{"formula": "Ba₂GeSe₄", "sg": "P2₁/m", "xc": "DFT-PBEsol", "volume [Å³/atom]": 29.9, "measured": "volume 30.72 Å³/atom (diffraction)"}
{"formula": "LaMn2Ge2N", "sg": "Cmmm", "case": "-1% biaxial strain in the (001) plane", "xc": "PET-OMat-S (machine-learned potential)", "volume [Å³/atom]": 15.7}
{"formula": "Al₄Ag", "sg": "R3̄m", "case": "-2% uniaxial strain parallel to [112̄0]", "xc": "DFT-HSE06", "volume [Å³/atom]": 16.4}
{"formula": "CSi₃", "sg": "Pmmn", "xc": "PET-OMat-S (machine-learned potential)", "volume [Å³/atom]": 14.9}
{"formula": "InGaZnO₄ (indium gallium zinc oxide)", "sg": "R3m", "case": "+0.75% uniaxial strain parallel to [11̄00]", "xc": "PET-OMat-S (machine-learned potential)", "volume [Å³/atom]": 12.2}
{"formula": "YScGe2O7", "sg": "C2", "case": "-0.8% biaxial strain in the (001) plane", "xc": "r²SCAN+D3(BJ)-ATM", "volume [Å³/atom]": 12.9}
{"formula": "Sr₄GeS₅", "sg": "I4", "case": "under 4 GPa pressure", "xc": "PET-OMat-S (machine-learned potential)", "volume [Å³/atom]": 25.0}
{"formula": "Pb2TaO4", "sg": "I4/mmm", "case": "at 2 GPa", "xc": "r²SCAN+rVV10", "volume [Å³/atom]": 14.8}
{"formula": "chalcopyrite silver thioaluminate", "case": "(001) in-plane biaxial strain of +1.2%", "xc": "PBEsol+D3(BJ)", "volume [Å³/atom]": 20.4, "measured": "unstrained AgAlS2 (I-42d): volume 20.80 Å³/atom (diffraction)"}
{"formula": "AlGa₂LaSb₄", "sg": "C2/m", "xc": "DFT-r2SCAN", "volume [Å³/atom]": 26.5}
{"formula": "ZnLaSi", "sg": "Pmmm", "xc": "DFT-PBEsol", "volume [Å³/atom]": 21.6}
{"formula": "InYNa₂I₆", "sg": "R3", "xc": "DFT-PBEsol", "volume [Å³/atom]": 39.7}
{"formula": "Mo₂WTaC₄", "sg": "P3m1", "xc": "DFT-PBEsol", "volume [Å³/atom]": 10.5}
{"formula": "Cd₃Mg₃Se₂Te₄", "sg": "P3m1", "case": "(0001) in-plane biaxial strain of -1%", "xc": "DFT-PBEsol", "volume [Å³/atom]": 31.0}
{"formula": "orthorhombic NiTiSi", "xc": "PET-OMAD-S (machine-learned potential)", "volume [Å³/atom]": 12.8, "measured": "volume 13.19 Å³/atom (diffraction)"}
{"formula": "MgHgZnS3", "sg": "Imm2", "xc": "PET-OMAD-S (machine-learned potential)", "volume [Å³/atom]": 22.2}
{"formula": "Ba4AsTe2I", "sg": "I4/mmm", "xc": "PET-OMAD-S (machine-learned potential)", "volume [Å³/atom]": 41.1}
{"formula": "Au₂LaSrP₂", "sg": "P3̄m1", "case": "-1.2% uniaxial strain parallel to [112̄0]", "xc": "DFT-HSE06", "volume [Å³/atom]": 22.6}
{"formula": "Sn₂In", "sg": "Pnnm", "xc": "DFT-PBEsol", "volume [Å³/atom]": 29.4}
{"formula": "TlPbI₃ (thallium lead triiodide)", "sg": "R3̄", "xc": "PET-OMat-S (machine-learned potential)", "volume [Å³/atom]": 48.6, "measured": "TlPbI3 (Cmcm): volume 40.81 Å³/atom (diffraction)"}
{"formula": "PdLaGe₂Si", "sg": "I4mm", "case": "(100) in-plane biaxial strain of -2%", "xc": "DFT-HSE06", "volume [Å³/atom]": 18.9}
{"formula": "KPN₂", "sg": "Fd3̄m", "xc": "PET-MAD-S 1.6 (machine-learned potential)", "volume [Å³/atom]": 12.7}
{"formula": "Al₃Rh₂Nb", "sg": "P4/mmm", "xc": "PET-OMat-S (machine-learned potential)", "volume [Å³/atom]": 14.6}
{"formula": "BaSrGeTe5", "sg": "P1", "xc": "DFT-PBEsol", "volume [Å³/atom]": 34.5}